DFT results

HSE06@PBE predicts that w-BN in P6₃mc (under 10 GPa) has a theoretical band gap of 6.53 eV. Experimentally, BN (hexagonal, P63/mmc) at ambient pressure has a band gap of 5.9 eV.

DFT (PBEsol) gives Mo3Cu in Pm-3m a theoretical band gap of 0.00 eV.

DFT-LDA gives spinel ZnAl₂Se₄ a theoretical band gap of 1.53 eV. In experiments on ZnAl2Se4 (I-4), the band gap is 3.52 eV (13 K, optical energy gap).

PBE0@PBE gives 2H-SiC in P6₃mc (uniaxial strain ε = -1.2% along [0001]) a theoretical band gap of 3.90 eV. In the lab, unstrained SiC (2H, P63mc) shows a band gap of 3.3 eV (298 K, indirect, approximate).